DFT results

Q: What does PBEsol, harmonic give for ε-HfH2 (I4/mmm)?
A: The minimum PBEsol ω_opt at Γ (< 0 if imaginary) is 1078 cm-1, the highest Γ-point phonon frequency without LO-TO splitting (PBEsol) is 1376 cm-1, the lowest cell-doubling zone-boundary phonon frequency from PBEsol (imaginary frequencies given as negative) is 86 cm-1, the largest imaginary phonon frequency from PBEsol (shown as negative, 0 if none) is 0 cm-1, the maximum phonon frequency (PBEsol) is 1382 cm-1 and the mean vibrational frequency calculated with the PBEsol functional is 860 cm-1.

Q: What does PBEsol, harmonic give for LiCo₂Ge (Fm3̄m, #225)?
A: The minimum PBEsol ω_opt at Γ (< 0 if imaginary) is 233 cm-1, the highest Γ-point phonon frequency without LO-TO splitting (PBEsol) is 511 cm-1, the lowest cell-doubling zone-boundary phonon frequency from PBEsol (imaginary frequencies given as negative) is 116 cm-1, the largest imaginary phonon frequency from PBEsol (shown as negative, 0 if none) is 0 cm-1, the maximum phonon frequency (PBEsol) is 512 cm-1 and the mean vibrational frequency calculated with the PBEsol functional is 279 cm-1.

Task: estimate the PBEsol, harmonic result for Ir2AlGe2 (P-3m1) (element: Ge).
Answer: minimum PBEsol ω_opt at Γ (< 0 if imaginary) 110 cm-1, highest Γ-point phonon frequency without LO-TO splitting (PBEsol) 332 cm-1, lowest cell-doubling zone-boundary phonon frequency from PBEsol (imaginary frequencies given as negative) 53 cm-1, largest imaginary phonon frequency from PBEsol (shown as negative, 0 if none) 0 cm-1, maximum phonon frequency (PBEsol) 350 cm-1 and mean vibrational frequency calculated with the PBEsol functional 167 cm-1

Task: estimate the PBEsol, harmonic result for Ni3CoO6 (R3).
Answer: minimum PBEsol ω_opt at Γ (< 0 if imaginary) 199 cm-1, highest Γ-point phonon frequency without LO-TO splitting (PBEsol) 617 cm-1, lowest cell-doubling zone-boundary phonon frequency from PBEsol (imaginary frequencies given as negative) 135 cm-1, largest imaginary phonon frequency from PBEsol (shown as negative, 0 if none) 0 cm-1, maximum phonon frequency (PBEsol) 617 cm-1 and mean vibrational frequency calculated with the PBEsol functional 397 cm-1

Q: What does PBEsol, harmonic give for BaHoFe₂O₅ (P4/mmm, #123)?
A: The minimum PBEsol ω_opt at Γ (< 0 if imaginary) is 76 cm-1, the highest Γ-point phonon frequency without LO-TO splitting (PBEsol) is 522 cm-1, the lowest cell-doubling zone-boundary phonon frequency from PBEsol (imaginary frequencies given as negative) is 50 cm-1, the largest imaginary phonon frequency from PBEsol (shown as negative, 0 if none) is 0 cm-1, the maximum phonon frequency (PBEsol) is 584 cm-1 and the mean vibrational frequency calculated with the PBEsol functional is 268 cm-1.

Task: estimate the PBEsol, harmonic result for NaTlBa2Te4 (I-42m).
Answer: minimum PBEsol ω_opt at Γ (< 0 if imaginary) 45 cm-1, highest Γ-point phonon frequency without LO-TO splitting (PBEsol) 144 cm-1, lowest cell-doubling zone-boundary phonon frequency from PBEsol (imaginary frequencies given as negative) 25 cm-1, largest imaginary phonon frequency from PBEsol (shown as negative, 0 if none) 0 cm-1, maximum phonon frequency (PBEsol) 154 cm-1 and mean vibrational frequency calculated with the PBEsol functional 84 cm-1

Task: estimate the PBEsol, harmonic result for YRhB₄ (Cmmm, #65).
Answer: minimum PBEsol ω_opt at Γ (< 0 if imaginary) 152 cm-1, highest Γ-point phonon frequency without LO-TO splitting (PBEsol) 895 cm-1, lowest cell-doubling zone-boundary phonon frequency from PBEsol (imaginary frequencies given as negative) 105 cm-1, largest imaginary phonon frequency from PBEsol (shown as negative, 0 if none) 0 cm-1, maximum phonon frequency (PBEsol) 905 cm-1 and mean vibrational frequency calculated with the PBEsol functional 454 cm-1

Task: estimate the PBEsol, harmonic result for LiPtH2 (P4/mmm) (element: H).
Answer: minimum PBEsol ω_opt at Γ (< 0 if imaginary) 237 cm-1, highest Γ-point phonon frequency without LO-TO splitting (PBEsol) 1596 cm-1, lowest cell-doubling zone-boundary phonon frequency from PBEsol (imaginary frequencies given as negative) 61 cm-1, largest imaginary phonon frequency from PBEsol (shown as negative, 0 if none) 0 cm-1, maximum phonon frequency (PBEsol) 1862 cm-1 and mean vibrational frequency calculated with the PBEsol functional 550 cm-1

Q: What does PBEsol, harmonic give for Cs₂LiScCl₆ (Fm3̄m, #225)?
A: The minimum PBEsol ω_opt at Γ (< 0 if imaginary) is 54 cm-1, the highest Γ-point phonon frequency without LO-TO splitting (PBEsol) is 300 cm-1, the lowest cell-doubling zone-boundary phonon frequency from PBEsol (imaginary frequencies given as negative) is 39 cm-1, the largest imaginary phonon frequency from PBEsol (shown as negative, 0 if none) is 0 cm-1, the maximum phonon frequency (PBEsol) is 338 cm-1 and the mean vibrational frequency calculated with the PBEsol functional is 138 cm-1.

Q: What does PBEsol, harmonic give for LiZnSb (F-43m) (element: Sb)?
A: The minimum PBEsol ω_opt at Γ (< 0 if imaginary) is 179 cm-1, the highest Γ-point phonon frequency without LO-TO splitting (PBEsol) is 250 cm-1, the lowest cell-doubling zone-boundary phonon frequency from PBEsol (imaginary frequencies given as negative) is 50 cm-1, the largest imaginary phonon frequency from PBEsol (shown as negative, 0 if none) is 0 cm-1, the maximum phonon frequency (PBEsol) is 321 cm-1 and the mean vibrational frequency calculated with the PBEsol functional is 170 cm-1.

Task: estimate the PBEsol, harmonic result for Mg₂NiPdSb₂ (P4̄m2, #115).
Answer: minimum PBEsol ω_opt at Γ (< 0 if imaginary) 108 cm-1, highest Γ-point phonon frequency without LO-TO splitting (PBEsol) 263 cm-1, lowest cell-doubling zone-boundary phonon frequency from PBEsol (imaginary frequencies given as negative) 64 cm-1, largest imaginary phonon frequency from PBEsol (shown as negative, 0 if none) 0 cm-1, maximum phonon frequency (PBEsol) 269 cm-1 and mean vibrational frequency calculated with the PBEsol functional 166 cm-1

Q: What does PBEsol, harmonic give for LaCoGe₃ (I4mm, #107) (element: La)?
A: The minimum PBEsol ω_opt at Γ (< 0 if imaginary) is 111 cm-1, the highest Γ-point phonon frequency without LO-TO splitting (PBEsol) is 285 cm-1, the lowest cell-doubling zone-boundary phonon frequency from PBEsol (imaginary frequencies given as negative) is 72 cm-1, the largest imaginary phonon frequency from PBEsol (shown as negative, 0 if none) is 0 cm-1, the maximum phonon frequency (PBEsol) is 296 cm-1 and the mean vibrational frequency calculated with the PBEsol functional is 164 cm-1.

Task: estimate the PBEsol, harmonic result for LuBe₅ (P6/mmm, #191) (element: Lu).
Answer: minimum PBEsol ω_opt at Γ (< 0 if imaginary) 208 cm-1, highest Γ-point phonon frequency without LO-TO splitting (PBEsol) 654 cm-1, lowest cell-doubling zone-boundary phonon frequency from PBEsol (imaginary frequencies given as negative) 70 cm-1, largest imaginary phonon frequency from PBEsol (shown as negative, 0 if none) 0 cm-1, maximum phonon frequency (PBEsol) 654 cm-1 and mean vibrational frequency calculated with the PBEsol functional 408 cm-1

Task: estimate the PBEsol, harmonic result for BaAu₄In₄ (I422, #97) (element: Ba).
Answer: minimum PBEsol ω_opt at Γ (< 0 if imaginary) -27 cm-1, highest Γ-point phonon frequency without LO-TO splitting (PBEsol) 187 cm-1, lowest cell-doubling zone-boundary phonon frequency from PBEsol (imaginary frequencies given as negative) -37 cm-1, largest imaginary phonon frequency from PBEsol (shown as negative, 0 if none) -37 cm-1 and maximum phonon frequency (PBEsol) 188 cm-1

In experiments on GeO2 (P42/mnm), the highest zone-centre phonon is 873 cm⁻¹ (rutile-type, 300 K, micro-Raman spectroscopy).
Q: What does PBEsol, harmonic give for rutile GeO₂?
A: The minimum PBEsol ω_opt at Γ (< 0 if imaginary) is 148 cm-1, the highest Γ-point phonon frequency without LO-TO splitting (PBEsol) is 817 cm-1, the lowest cell-doubling zone-boundary phonon frequency from PBEsol (imaginary frequencies given as negative) is 127 cm-1, the largest imaginary phonon frequency from PBEsol (shown as negative, 0 if none) is 0 cm-1, the maximum phonon frequency (PBEsol) is 817 cm-1 and the mean vibrational frequency calculated with the PBEsol functional is 434 cm-1.

Task: estimate the PBEsol, harmonic result for TlPaO₄ (P4/nbm, #125).
Answer: minimum PBEsol ω_opt at Γ (< 0 if imaginary) 49 cm-1, highest Γ-point phonon frequency without LO-TO splitting (PBEsol) 613 cm-1, lowest cell-doubling zone-boundary phonon frequency from PBEsol (imaginary frequencies given as negative) -20 cm-1, largest imaginary phonon frequency from PBEsol (shown as negative, 0 if none) -20 cm-1 and maximum phonon frequency (PBEsol) 613 cm-1

Q: What does PBEsol, harmonic give for Zr₂N (P4₂/mnm, #136)?
A: The minimum PBEsol ω_opt at Γ (< 0 if imaginary) is 48 cm-1, the highest Γ-point phonon frequency without LO-TO splitting (PBEsol) is 551 cm-1, the lowest cell-doubling zone-boundary phonon frequency from PBEsol (imaginary frequencies given as negative) is 98 cm-1, the largest imaginary phonon frequency from PBEsol (shown as negative, 0 if none) is 0 cm-1, the maximum phonon frequency (PBEsol) is 551 cm-1 and the mean vibrational frequency calculated with the PBEsol functional is 287 cm-1.

Task: estimate the PBEsol, harmonic result for KF₃ (R3̄m, #166).
Answer: minimum PBEsol ω_opt at Γ (< 0 if imaginary) 107 cm-1, highest Γ-point phonon frequency without LO-TO splitting (PBEsol) 470 cm-1, lowest cell-doubling zone-boundary phonon frequency from PBEsol (imaginary frequencies given as negative) 50 cm-1, largest imaginary phonon frequency from PBEsol (shown as negative, 0 if none) 0 cm-1, maximum phonon frequency (PBEsol) 643 cm-1 and mean vibrational frequency calculated with the PBEsol functional 205 cm-1

Measurements on ZrO2 (monoclinic, P21/c) find a highest zone-centre phonon of 753 cm⁻¹ (powder, Raman spectroscopy).
Task: estimate the PBEsol, harmonic result for rutile-type ZrO₂ (P4₂/mnm, #136).
Answer: minimum PBEsol ω_opt at Γ (< 0 if imaginary) 112 cm-1, highest Γ-point phonon frequency without LO-TO splitting (PBEsol) 768 cm-1, lowest cell-doubling zone-boundary phonon frequency from PBEsol (imaginary frequencies given as negative) 61 cm-1, largest imaginary phonon frequency from PBEsol (shown as negative, 0 if none) 0 cm-1, maximum phonon frequency (PBEsol) 768 cm-1 and mean vibrational frequency calculated with the PBEsol functional 345 cm-1

Task: estimate the PBEsol, harmonic result for LiMoB₄ (P6/mmm, #191).
Answer: minimum PBEsol ω_opt at Γ (< 0 if imaginary) 250 cm-1, highest Γ-point phonon frequency without LO-TO splitting (PBEsol) 904 cm-1, lowest cell-doubling zone-boundary phonon frequency from PBEsol (imaginary frequencies given as negative) 56 cm-1, largest imaginary phonon frequency from PBEsol (shown as negative, 0 if none) 0 cm-1, maximum phonon frequency (PBEsol) 928 cm-1 and mean vibrational frequency calculated with the PBEsol functional 501 cm-1

Q: What does PBEsol, harmonic give for V₃MoP₄ (P6̄m2, #187)?
A: The minimum PBEsol ω_opt at Γ (< 0 if imaginary) is 145 cm-1, the highest Γ-point phonon frequency without LO-TO splitting (PBEsol) is 436 cm-1, the lowest cell-doubling zone-boundary phonon frequency from PBEsol (imaginary frequencies given as negative) is 73 cm-1, the largest imaginary phonon frequency from PBEsol (shown as negative, 0 if none) is 0 cm-1, the maximum phonon frequency (PBEsol) is 438 cm-1 and the mean vibrational frequency calculated with the PBEsol functional is 307 cm-1.

Q: What does PBEsol, harmonic give for RbBiOSe (P4/nmm, #129)?
A: The minimum PBEsol ω_opt at Γ (< 0 if imaginary) is 44 cm-1, the highest Γ-point phonon frequency without LO-TO splitting (PBEsol) is 616 cm-1, the lowest cell-doubling zone-boundary phonon frequency from PBEsol (imaginary frequencies given as negative) is 23 cm-1, the largest imaginary phonon frequency from PBEsol (shown as negative, 0 if none) is 0 cm-1, the highest lattice vibrational frequency ν_max at the PBEsol level is 627 cm-1 and the mean vibrational frequency calculated with the PBEsol functional is 139 cm-1.

Measurements on BaO (Fm-3m) find a highest zone-centre phonon of 146 cm⁻¹ (infrared TO mode).
Q: What does PBEsol, harmonic give for BaO (P6₃/mmc, #194)?
A: The minimum PBEsol ω_opt at Γ (< 0 if imaginary) is 76 cm-1, the highest Γ-point phonon frequency without LO-TO splitting (PBEsol) is 253 cm-1, the lowest cell-doubling zone-boundary phonon frequency from PBEsol (imaginary frequencies given as negative) is 34 cm-1, the largest imaginary phonon frequency from PBEsol (shown as negative, 0 if none) is 0 cm-1, the maximum phonon frequency (PBEsol) is 418 cm-1 and the mean vibrational frequency calculated with the PBEsol functional is 173 cm-1.

Q: What does PBEsol, harmonic give for SrCo₂Al₉ (P6/mmm, #191) (element: Al)?
A: The minimum PBEsol ω_opt at Γ (< 0 if imaginary) is 72 cm-1, the highest Γ-point phonon frequency without LO-TO splitting (PBEsol) is 472 cm-1, the lowest cell-doubling zone-boundary phonon frequency from PBEsol (imaginary frequencies given as negative) is 60 cm-1, the largest imaginary phonon frequency from PBEsol (shown as negative, 0 if none) is 0 cm-1, the maximum phonon frequency (PBEsol) is 476 cm-1 and the mean vibrational frequency calculated with the PBEsol functional is 242 cm-1.